1. Mg₅ZnO₆ (magnesium zinc oxide) (No. 12): DFT-HSE06 HSE06 Fermi surface complexity factor for electrons 1, HSE06 electron effective mass along the lightest direction 0.35 mₑ, me* (HSE06, heaviest direction) 0.36 mₑ, assured Fermi surface complexity factor for electrons from HSE06 1, assured electron density-of-states effective mass (HSE06) 0.35 mₑ, minimum vertical separation between the two lowest conduction bands near the CBM (HSE06, up to 5 eV) 3.46 eV
2. ordered Hg₀.₂₅Cd₀.₇₅O (No. 221): DFT-HSE06 calculated VBM–CBM gap 0.00 eV
3. Ta2Pt3Se8 (Pbam): DFT-HSE06 calculated direct gap Eg^dir 1.22 eV, calculated fundamental gap including spin–orbit effects 1.08 eV
4. wurtzite-derived Zn2SbN3 (Cmc21): DD-RSH-CAM with spin-orbit coupling calculated VBM–CBM gap 1.76 eV; vs experiment: Zn2SbN3 (alloy, P63mc): band gap = 1.55 eV (film, 4.25 K, near-band-edge photoluminescence)
5. V3GeN (Cmcm): DFT-PBEsol crystal density 6.90 g/cc, energy above the lowest-energy combination of other phases 6 meV atom⁻¹, electronic DOS g(EF) 0.80 per eV per atom
6. Sc₄GaS₃ (scandium gallium sulfide) (No. 139): DFT-r2SCAN volume per atom 18.5 A^3/atom
7. Pd2Pt3 (I4/mmm), (102) surface: DFT-r2SCAN work function φ 5.13 eV
8. Ba₂Ag₂HfSe₅ (barium silver hafnium selenide) (No. 12): an optimally tuned hybrid (PBE-based, with a spin-orbit correction) min. direct gap minus Eg (optimally tuned hybrid DFT) 0.39 eV